Calculated properties

At the PBEsol level, Cs2ClBr [P4/mmm] (+3% biaxial strain in the (001) plane) shows a volume of 37.6 Å³ per atom.
According to rev-vdW-DF2, hexagonal BN has a volume of 9.0 Å³ per atom. Experimentally, it has a volume of 9.04 Å³/atom (diffraction).
At the PBE level, Ag5CuSn2 [Pm] (-3% uniaxial strain along [100]) shows a volume of 18.6 Å³ per atom.
According to LDA, simple cubic Sn (remark: doubtful) has a volume of 27.1 Å³ per atom. Experimentally, Sn (I41/amd) has a volume of 27.06 Å³/atom (298 K, diffraction).
At the PET-OMAD-S (machine-learned potential) level, TiWGe [P-62m] (at 12 GPa) shows a volume of 14.5 Å³ per atom.
According to PBEsol, Ga4AlN5 [I-4m2] (+1.5% biaxial strain in the (100) plane) has a volume of 11.6 Å³ per atom.
According to PW91, zinc blende SnGe has a volume of 30.0 Å³ per atom.
At the SevenNet-l3i5 (machine-learned potential) level, NiAs-type CrSb [P63/mmc] (at 5 GPa) shows a volume of 19.4 Å³ per atom. As measured, CrSb (P63/mmc) at ambient pressure has a volume of 19.88 Å³/atom (diffraction).
At the LDA level, In4N3As [Amm2] ((010) in-plane biaxial strain of -1%) shows a volume of 17.8 Å³ per atom.
At the rigid-ion Morse (force field) level, protoenstatite (MgSiO3) shows a volume of 11.0 Å³ per atom. Experimentally, it has a volume of 10.75 Å³/atom (diffraction).
At the MACE-MPA-0 (machine-learned potential) level, In2O3 [P3121] ((11-20) in-plane biaxial strain of -1%) shows a volume of 12.6 Å³ per atom. Experimentally, unstrained In2O3 (R-3c) has a volume of 12.61 Å³/atom (diffraction).
At the rev-vdW-DF2 level, rock salt ZrN shows a volume of 12.1 Å³ per atom. As measured, it has a volume of 11.99 Å³/atom (diffraction).
According to GFN1-xTB (tight binding), Cu [I4/mmm] has a volume of 14.1 Å³ per atom. When Cu (Fm-3m) is measured, the volume is 11.83 Å³/atom (diffraction).
At the PBEsol level, PbSiO4 [Pmn21] shows a volume of 10.8 Å³ per atom.
According to PBEsol, Ni4SiGe3 [Cm] (-1.6% [100] uniaxial strain) has a volume of 12.7 Å³ per atom.
According to PBE, Cu3SbSe4 [I-42m] has a volume of 24.3 Å³ per atom. Experimentally, it has a volume of 22.59 Å³/atom (diffraction).
According to PET-OMAD-S (machine-learned potential), Cd3Zn2S3Se2 [R3m] (-3% uniaxial strain along [1-100]) has a volume of 23.5 Å³ per atom.
At the LDA level, TiNb3Li4 [Im-3m] ((111) in-plane biaxial strain of -1%) shows a volume of 14.2 Å³ per atom.
At the rigid-ion Morse (force field) level, Ba3ZrSn2O9 [P4/mmm] shows a volume of 14.3 Å³ per atom.
According to rVV10, TaWMoS6 [P3m1] has a volume of 18.9 Å³ per atom.
According to PET-OMAD-S+D3(BJ) (machine-learned potential), AlB3N4 [C2/m] (under an applied pressure of 6 GPa) has a volume of 8.4 Å³ per atom.
According to PBE+U, HoB2 [P6/mmm] (-2% biaxial strain in the (0001) plane) has a volume of 11.6 Å³ per atom. As measured, unstrained HoB2 (P6/mmm) has a volume of 11.85 Å³/atom (diffraction).
According to PET-OMAD-S (machine-learned potential), W7Mo [C2/m] ((001) in-plane biaxial strain of +2.4%) has a volume of 16.1 Å³ per atom.
According to PET-MAD-S 1.6+D3(BJ) (machine-learned potential), W4Se5Te3 [P3m1] ((0001) in-plane biaxial strain of +0.75%) has a volume of 22.6 Å³ per atom.
At the PBE level, Ga2CS [P3m1] shows a volume of 16.9 Å³ per atom.
At the PET-OMat-S (machine-learned potential) level, LaZn [Pm-3m] shows a volume of 26.6 Å³ per atom. Measurements on it find a volume of 26.37 Å³/atom (diffraction).
According to PBEsol, NiAs-type CrAs [P63/mmc] has a volume of 15.3 Å³ per atom. When CrAs (Pnma) is measured, the volume is 15.57 Å³/atom (diffraction).
At the r²SCAN level, inverse Heusler Mn2NiSi [F-43m] (remark: not the ground state; doubtful) shows a volume of 12.0 Å³ per atom.
At the LDA level, wurtzite MgS [P63mc] shows a volume of 22.4 Å³ per atom. Measurements on MgS (Fm-3m) find a volume of 17.61 Å³/atom (diffraction).
According to PBEsol, CdSnAs2 [P-4m2] has a volume of 28.0 Å³ per atom.
At the LDA level, TaO2F [P42/mmc] ((001) in-plane biaxial strain of +3%) shows a volume of 15.6 Å³ per atom.
According to PBEsol, Hf4Zr3Sn [Pmm2] has a volume of 21.8 Å³ per atom.